Computed values

| Crystal | Space group | System | experimental value | Functional | Remark | Result |
|---|---|---|---|---|---|---|
| D022 NbPd3 | I4/mmm, no. 139 | - | - | SOGGA | - | formation energy -0.47 eV per atom |
| Ga4SiC4 | P63mc, no. 186 | (0001) plane strained biaxially by -0.75% | - | GLLB-SC | - | calculated smallest direct gap 2.340 eV |
| MoCo4Pt | F-43m, no. 216 | (001) plane strained biaxially by +2% | - | DFT-LDA | doubtful | volume 11.5 Å³ per atom |
| Ga4B3Sb7 | R3, no. 146 | - | - | DFT (PBEsol) | doubtful | mean electron effective mass 0.30 electron masses |
| FePt3Ni12 | P4/mmm | - | - | DFT (PBEsol) | - | net magnetic moment 0.72 μB per atom |
| KBi2NbO6 | R3 | - | - | WC | doubtful | hole mass (harmonic mean over directions) 2.478 m_e |
| boron monoselenide (BSe) | R-3m, no. 166 | - | - | PBEsol+D3 | - | mean electron effective mass 0.34 electron masses |
| NdGaO3 | Pnma | - | ordered moment 1.1 μB (for Nd, powder neutron diffraction) | PBE0 | - | largest spin moment on one atom 2.836 μB |
| Zr6GaAl | P-6m2, no. 187 | - | - | vdW-DF-C09 | - | density of states within about 0.2 eV of the Fermi level 0.855 states/eV per atom |
| beta-CrPO4 | Cmcm | no spin | CrPO4 (Cmcm): a = 5.165, b = 7.75, c = 6.131 Å (on the paper's own axes) | DFT (PBEsol) | - | lattice constant a 5.381 Å; lattice constant b 7.831 Å; lattice constant c 5.465 Å; density 4.238 g/cm³; mean distance to the nearest neighbour 1.603 Å |
| CdZn5 | P-62m, no. 189 | - | - | vdW-DF2 | - | density of states within about 0.2 eV of the Fermi level 0.316 states/eV per atom |
| Pd6CoAl2 | Fmmm, no. 69 | (001) plane strained biaxially by +1% | - | PET-OMat-S (machine-learned potential) | - | energy relative to the unstrained cell 1.777 meV/atom; mean in-plane stress, positive in tension 1.852 GPa |